First-principles data

[GGA-PBEsol] monoclinic GaAl5Sb5As (Pm, monoclinic): theoretical E_g = 0.38 eV
[r²SCAN] rhombohedral LiNbO3 (R3c, rhombohedral): theoretical E_g = 3.88 eV; vs experiment: optical gap 3.95 eV (taking the gap as indirect, at an unstated temperature, by optical absorption, on a near-stoichiometric single crystal)
[PBE0@PBE] monoclinic WMoO6 (Pm, monoclinic), two-dimensional structure, 2 layers: theoretical E_g = 2.91 eV
[WC] CdSb-type ZnSb, (010) surface, 3.8 Å film: theoretical E_g = 1.04 eV; vs experiment: bulk ZnSb (orthorhombic Pbca): band gap 0.53 eV
[HSE] GaAlN2 (R3m), (11-20) surface, 7.8 Å film: theoretical E_g = 3.14 eV
[GW (G0W0 from PBE)] tetragonal SnSiC2 (P-4m2, tetragonal): theoretical E_g = 1.68 eV
[PBE0@PBE] YPO4, thin (100)-oriented layer, about 10 Å thick, with Se for the outermost O: theoretical E_g = 3.73 eV
[HSE06@PBE] theta-Al2O3 (C2/m, monoclinic), (100) surface, 11.4 Å film: theoretical E_g = 6.34 eV; vs experiment: bulk Al2O3 (θ, C2/m): band gap 7.4 eV
[r²SCAN] tetragonal Sc2GaN3 (I4/mmm, tetragonal): theoretical E_g = 0.83 eV
[GGA-PBEsol] Tl2O (R-3m): theoretical E_g = 0.30 eV
[GGA-PBE] orthorhombic Ni2InBi (Pmn21, orthorhombic): theoretical E_g = 0.00 eV
[HSE06@PBE] alpha-GeTe: theoretical E_g = 0.65 eV; vs experiment: optical gap 0.8 eV (crystalline, approximate absorption edge, probably Burstein-shifted above the true gap)
[r²SCAN] C49 TiSi2 (Cmcm), (100) surface, 8.9 Å film: theoretical E_g = 0.00 eV; vs experiment: bulk TiSi2 (C49, Cmcm): band gap 0 eV (metallic, no gap)
[r²SCAN] AuCu3-type ScIn3 (Pm-3m), (111) surface, 12.9 Å film: theoretical E_g = 0.00 eV
[HSE] monoclinic In3GaAs2Sb2 (Cm, monoclinic), (010) surface, 4.4 Å film: theoretical E_g = 1.88 eV
[HSE] monoclinic In3GaN4 (Cm, monoclinic), (010) surface, 8.7 Å film: theoretical E_g = 1.39 eV